{"formula": "rhombohedral CdIn2SiO6", "sg": "R3, rhombohedral", "case": "R3-type order, 65% pairs of dissimilar atoms", "xc": "DFT (PBEsol)", "average volume per atom [Å³/atom]": 11.1}
{"formula": "hexagonal CaCdPH", "sg": "P63mc, hexagonal", "case": "+2% equibiaxial strain in (0001)", "xc": "DD-RSH-CAM", "computed smallest direct gap [eV]": 2.020}
{"formula": "CaRhAs", "sg": "P213", "xc": "rev-vdW-DF2", "mean density of states in a window of roughly ±0.4 eV centred on E_F [states/eV per atom]": 0.355}
{"formula": "FeHf2Si2", "sg": "Immm", "xc": "HSE06 hybrid DFT", "formation energy from the elements [eV per atom]": -0.52}
{"formula": "HgGaCl4", "sg": "P-1", "xc": "rev-vdW-DF2", "direction-averaged hole mass m_h (harmonic mean) [m_e]": 1.470}
{"formula": "triclinic Fe2As2N3Br3", "sg": "P1, triclinic", "xc": "MS0", "remark": "doubtful: it includes the strain energy of another functional's geometry", "formation energy from the elements [eV per atom]": 0.12}
{"formula": "trigonal NiAu2InBi", "sg": "P3m1, trigonal", "xc": "HSE06 hybrid DFT", "mean density of states in a window of roughly ±0.2 eV centred on E_F [states/eV per atom]": 0.381}
{"formula": "monoclinic ordered Sc0.75Al0.25N", "sg": "P2/m, monoclinic", "xc": "SevenNet-0 (machine-learned potential)", "average volume per atom [Å³/atom]": 10.8}
{"formula": "orthorhombic Zr4C2NO", "sg": "Cmmm, orthorhombic", "xc": "r2SCAN meta-GGA", "mean density of states in a window of roughly ±0.4 eV centred on E_F [states/eV per atom]": 0.271}
{"formula": "stannite Cu2CdSiTe4", "sg": "I-42m, tetragonal", "xc": "DFT (PBEsol)", "average volume per atom [Å³/atom]": 27.4}
{"formula": "tetragonal MgPd5Ga2", "sg": "I4/mmm, tetragonal", "case": "keeping the MgPd5Cd2 lattice", "xc": "r2SCAN meta-GGA", "mean density of states in a window of roughly ±0.2 eV centred on E_F [states/eV per atom]": 0.370, "Hill-averaged shear modulus G_H [GPa]": 31.72, "Young's modulus (Voigt–Reuss–Hill average) [GPa]": 85.35, "elastic modulus C11 [GPa]": 136.9, "elastic modulus C12 [GPa]": 56.69, "elastic modulus C13 [GPa]": 82.82}
{"formula": "tetragonal MoFe2Ni5", "sg": "I4/mmm, tetragonal", "xc": "r2SCAN meta-GGA", "remark": "doubtful", "elastic modulus C13 [GPa]": 170.4, "elastic modulus C33 [GPa]": 307.9, "elastic modulus C44 [GPa]": 123.3, "largest local magnetic moment (spin contribution) [Bohr magnetons]": 2.828, "Poisson's ratio from the Hill-averaged bulk and shear moduli": 0.318, "v_L (polycrystal) [km/s]": 5.999}
{"formula": "monoclinic C5RuSe5", "sg": "C2/c, monoclinic", "case": "at a pressure of 2 GPa", "xc": "DFT-LDA", "electron band mass [m_e]": 4.69}
{"formula": "orthorhombic dinickel germanide", "sg": "Pnma, orthorhombic", "xc": "LDA (VWN)", "computed band gap [eV]": 0.00}
{"formula": "monoclinic ordered Hf0.5Ti0.5TaO4", "sg": "P2/m, monoclinic", "xc": "MACE-MPA-0 (machine-learned potential)", "bulk modulus B [GPa]": 198}
{"formula": "tetragonal Mg3HfAu4", "sg": "P4/mmm, tetragonal", "xc": "HSE06 hybrid DFT", "formation energy from the elements [eV per atom]": -0.55}
{"formula": "trigonal PbCo2F6", "sg": "P-31m, trigonal", "xc": "SevenNet-l3i5 (machine-learned potential)", "elastic modulus C44 [GPa]": 27.85, "Poisson's ratio from the Hill-averaged bulk and shear moduli": 0.356, "v_L (polycrystal) [km/s]": 4.092, "transverse elastic wave velocity in the polycrystal [km/s]": 1.936, "Debye temperature Θ_D from the average sound velocity [K]": 262.8}
{"formula": "orthorhombic Ti3Ni4Ge2Si2", "sg": "Immm, orthorhombic", "case": "+2% biaxial strain in (001), no Poisson relaxation", "xc": "r2SCAN meta-GGA", "mean density of states in a window of roughly ±0.4 eV centred on E_F [states/eV per atom]": 0.525, "energy difference ΔE with respect to the unstrained lattice [meV per atom]": 12.91, "average in-plane stress (tensile positive) [GPa]": 7.629}
{"formula": "MgZrCoIn", "sg": "F-43m", "xc": "PET-OMat-S (machine-learned potential)", "average volume per atom [Å³/atom]": 17.3}
{"formula": "Ca3GeSe4", "sg": "P4/mmm", "case": "on the lattice of Ca3SnSe4", "xc": "HSE06 hybrid DFT", "computed band gap [eV]": 1.51}
{"formula": "monoclinic Sc6TeSe4", "sg": "C2/m, monoclinic", "xc": "HSE06 hybrid DFT", "formation energy from the elements [eV per atom]": -1.48}
{"formula": "tetragonal NbSbTe", "sg": "P4/nmm, tetragonal", "xc": "r2SCAN meta-GGA", "lowest zone-center optical phonon frequency (negative if imaginary) [cm⁻¹]": 22.85}
{"formula": "hexagonal krypton", "sg": "P63/mmc, hexagonal", "case": "+2% axial strain in the [1-100] direction", "measured": "Kr (P63/mmc): a = 4 Å (film, 26 K); unstrained Kr (fcc, Fm-3m): density = 3 g/cm³ (85 K, X-ray)", "xc": "HSE06+D3", "cell length a [Å]": 4.346, "lattice parameter c [Å]": 6.978, "mass density [g/cm^3]": 2.471, "mean distance to the closest neighbouring atom [Å]": 4.261, "minimum first-shell distance around Kr [Å]": 4.261, "longest Kr bond length in the first coordination shell [Å]": 4.346}
{"formula": "trigonal BaSbAsO6", "sg": "P312, trigonal", "xc": "DFT (PBEsol)", "lowest zone-center optical phonon frequency (negative if imaginary) [cm⁻¹]": 93.92, "average electronic part of the relative permittivity": 3.557, "polarization-averaged long-wavelength refractive index": 1.886, "linear birefringence (e-ray index minus o-ray index)": -0.146}